Computed values

At the r²SCAN level, rhombohedral TlAsSe2 (R3m) shows a V/N of 26.0 Å3/atom. In experiments on TlAsSe2 (P21/c), the volume is 27.29 Å³/atom (293 K, diffraction).

According to GGA-PBEsol, InHgF3 (Pm-3m) has a V/N of 18.4 Å3/atom.